Formula, Symmetry, Functional, Result, lab value
CsSb2Se4, P-1, r²SCAN+rVV10, "linear pressure coefficient of E_g -105 meV/GPa; calculated bandgap volume deformation potential α_V 2.10 eV; calculated direct band gap deformation potential ∂E_g,dir/∂ln V 1.93 eV; bulk modulus 19.9 GPa", -
Cr₃GaMn₂Se₈, R3̄m, r2SCAN, "linear pressure coefficient of E_g -8.8 meV/GPa; calculated bandgap volume deformation potential α_V 0.63 eV; calculated direct band gap deformation potential ∂E_g,dir/∂ln V 0.63 eV; logarithmic derivative of the magnetic moment with respect to volume 0.34; bulk modulus 72.0 GPa", -
Rb3K2InBr6, C2/m, r²SCAN+rVV10, "linear pressure coefficient of E_g -83.5 meV/GPa; calculated bandgap volume deformation potential α_V 1.44 eV; calculated direct band gap deformation potential ∂E_g,dir/∂ln V 1.38 eV; bulk modulus 17.2 GPa", -
CrGaAg₂F₈, Cmmm, r²SCAN+U, "linear pressure coefficient of E_g 4.4 meV/GPa; calculated bandgap volume deformation potential α_V -0.24 eV; calculated direct band gap deformation potential ∂E_g,dir/∂ln V -0.24 eV; logarithmic derivative of the magnetic moment with respect to volume 0.02; bulk modulus 54.9 GPa", -
CaIrO3-type sodium trifluorozincate, -, r2SCAN, "linear pressure coefficient of E_g 36.0 meV/GPa; calculated bandgap volume deformation potential α_V -2.62 eV; calculated direct band gap deformation potential ∂E_g,dir/∂ln V -2.73 eV; bulk modulus 72.7 GPa", bulk modulus 69.88 GPa (synchrotron X-ray diffraction in a diamond anvil cell)
ZnSrBaSe₃, Pnma, r²SCAN+rVV10, "linear pressure coefficient of E_g -35.2 meV/GPa; calculated bandgap volume deformation potential α_V 1.60 eV; calculated direct band gap deformation potential ∂E_g,dir/∂ln V 1.60 eV; bulk modulus 45.5 GPa", -
Ba₅O₁₃P₃, P6₃/m, r2SCAN, "linear pressure coefficient of E_g -17.4 meV/GPa; calculated bandgap volume deformation potential α_V 1.20 eV; calculated direct band gap deformation potential ∂E_g,dir/∂ln V 1.48 eV; logarithmic derivative of the magnetic moment with respect to volume 0.06; bulk modulus 68.6 GPa", -
InLaTe₂, Amm2, r²SCAN+rVV10, "linear pressure coefficient of E_g -15.6 meV/GPa; calculated bandgap volume deformation potential α_V 0.81 eV; calculated direct band gap deformation potential ∂E_g,dir/∂ln V 0.00 eV; bulk modulus 51.9 GPa", -
TaVFe2Sb2, Pm, r2SCAN, "linear pressure coefficient of E_g 45.5 meV/GPa; calculated bandgap volume deformation potential α_V -6.00 eV; calculated direct band gap deformation potential ∂E_g,dir/∂ln V -6.74 eV; logarithmic derivative of the magnetic moment with respect to volume 13.9; bulk modulus 132 GPa", -
C13H11NO4, P-1, r²SCAN+rVV10, "linear pressure coefficient of E_g -85.3 meV/GPa; calculated bandgap volume deformation potential α_V 1.02 eV; calculated direct band gap deformation potential ∂E_g,dir/∂ln V 1.02 eV; bulk modulus 12.0 GPa", -
GaInMgSe₄, I4̄, r²SCAN+rVV10, "linear pressure coefficient of E_g 51.2 meV/GPa; calculated bandgap volume deformation potential α_V -1.81 eV; calculated direct band gap deformation potential ∂E_g,dir/∂ln V -1.81 eV; bulk modulus 35.3 GPa", -
Cu2MgSi4O12, P-1, r2SCAN, "linear pressure coefficient of E_g 3.7 meV/GPa; calculated bandgap volume deformation potential α_V -0.29 eV; calculated direct band gap deformation potential ∂E_g,dir/∂ln V 0.18 eV; bulk modulus 79.6 GPa", -